Measurements on TaP (I41md) find a bulk modulus of 225 GPa (synchrotron XRD in a diamond anvil cell).
Task: estimate the PBEsol result for cubic tantalum monophosphide (Fm-3m).
Answer: bulk modulus 200 GPa